crystal; space group; system; expt.; theory; result
niobium sesquioxide; P6_322, no. 182; -; -; r²SCAN; computed electronic band gap 0.4 eV
bismuth selenide Bi3Se4; R-3m, no. 166; -; volume 29.67 Å³/atom (diffraction); vdW-DF-cx; atomic volume 28 A^3/atom
BeTe; F-43m; (110) surface, slab: large; -; the study of adsorption in HSE06+D4 (starting from r²SCAN+rVV10's structures); CO adsorption energy (HSE06+D4) -0.90 eV
ordered In0.5Al0.5Sb; P-4m2, no. 115; face: (1 1 2); -; a search for surface states (r²SCAN+rVV10); "computed total extent of surface states into the band gap 0.09 eV; computed band gap narrowing due to occupied surface states 0.00 eV; computed band gap narrowing due to unoccupied surface states 0.09 eV"